formula & space group & theory & remark & result & experimental value \\
\hline
Ca₂RuH₄ & Cmcm, no. 63 & DFT-r2SCAN & - & V/N 13.1 Å^3/atom & - \\
LiCdBO₃ & P-1, no. 2 & AFQMC on cohesion (against r2SCAN) & - & AFQMC correction to E_coh -0.03 eV per atom & - \\
KInF₄ & Cmcm, no. 63 & DFT-r2SCAN & - & modulus of rigidity (G) 20 GPa; E-modulus 51 GPa & - \\
Ta₃Al₂Si₄(131) & C2, no. 5 & DFT-r2SCAN & - & γ_surf 2.17 J m-2 & - \\
Mn₅CuGa₄(105) & P4/mmm, no. 123 & DFT-r2SCAN & - & vacuum work function 4.48 eV & - \\
Ga₄As₃P & P-43m, no. 215 & DFT-HSE06 & - & calculated Eg (direct) 1.76 eV & Ga4As3P (alloy, F-43m): band gap 1.72 eV (film, photoluminescence) \\
SrCo2GeN & Cmcm & DFT-r2SCAN & - & bulk modulus K 108 GPa & - \\
cubic CsK₂Sb & - & DFT-HSE06 & - & calculated Eg (direct) 1.77 eV & band gap 1.0 eV (cubic, p-type photocathode) \\
L10 CoNi(201) & - & DFT-r2SCAN & - & γ_surf 2.52 J m-2 & - \\
Al₂O₃ & R-3, no. 148 & DFT-r2SCAN & - & V/N 8.8 Å^3/atom & Al2O3 (R-3c): volume 8.47 Å³/atom (diffraction) \\
AgCd₂InS₄(010) & Pmn2₁, no. 31 & r2SCAN+rVV10 & - & γ_surf 0.51 J m-2 & - \\
Mn₂Fe₅Al & P4/mmm, no. 123 & DFT-r2SCAN & - & modulus of rigidity (G) 77 GPa; E-modulus 198 GPa & - \\
NdCu2Al & P63/mmc & DFT-r2SCAN & - & formation energy from the elements -0.34 eV per atom & - \\
Mn₃Ga₂Al & Cmmm, no. 65 & DFT-r2SCAN & - & bulk modulus K 101 GPa & - \\
B2 TbZn & - & DFT-PBEsol & 4f levels left out & calculated Eg 0.00 eV & - \\
MgZr3Fe8 & R3m & DFT-r2SCAN & - & formation energy from the elements -0.13 eV per atom & - \\